DFT results

Calculations on boron nitride (BN) [Fmm2] ((010) plane strained biaxially by -2.4%) with rev-vdW-DF2 (remark: without LO-TO splitting) yield a highest zone-center phonon frequency of 1479 cm-1. Experimentally, unstrained BN (hexagonal, AA' stacking, P63/mmc) has a highest zone-centre phonon of 1367 cm⁻¹ (infrared spectroscopy).
With GGA-PBE, we obtain for zinc-blende indium(III) antimonide a lattice constant a of 6.628 Å, a density of 5.396 g/cm³ and a mean distance to the nearest neighbour of 2.870 Å. As measured, InSb (F-43m) has a = 6.474 Å and a density of 5.7751 g/cm³ (zincblende, 300 K).
Calculations on GePb3C3Sn [Pmm2] (-2.25% strain applied along the [100] axis) with LAK yield a theoretical band gap of 0.00 eV.
Calculations on Hg3Te2S [P-3m1] with r²SCAN yield a density of 9.508 g/cm³, a mean distance to the nearest neighbour of 2.924 Å, a lattice constant a of 4.171 Å, a lattice constant c of 10.31 Å and a mean distance from the Hg site to its 6 nearest neighbours of 2.961 Å.
With MACE-MPA-0 (machine-learned potential), we obtain for Y2GaSn2As [Amm2] (-0.8% strain applied along the [100] axis) a volume of 23.8 Å³/atom.
With PET-OMat-S (machine-learned potential), we obtain for Ti2V2Si3Ge [Pm] (-2% strain applied along the [010] axis) a volume of 14.3 Å³/atom.
With r²SCAN, we obtain for lead tetrafluorostannate (PbSnF4) [C2221] ((010) plane strained biaxially by +2%) an energy relative to the unstrained cell of 2.390 meV/atom and a mean in-plane stress, positive in tension of 1.542 GPa.
Calculations on orthorhombic dinickel germanide ((100) plane strained biaxially by -2%) with GGA-PBE yield a volume of 11.9 Å³/atom.